Simulation summary

| Compound | Symmetry | Functional | Average volume per atom [Å³/atom] | lab value |
|---|---|---|---|---|
| BaNi2V2O8 | R-3 | r2SCAN+U | 12.7 | volume = 12.55 Å³/atom (diffraction) |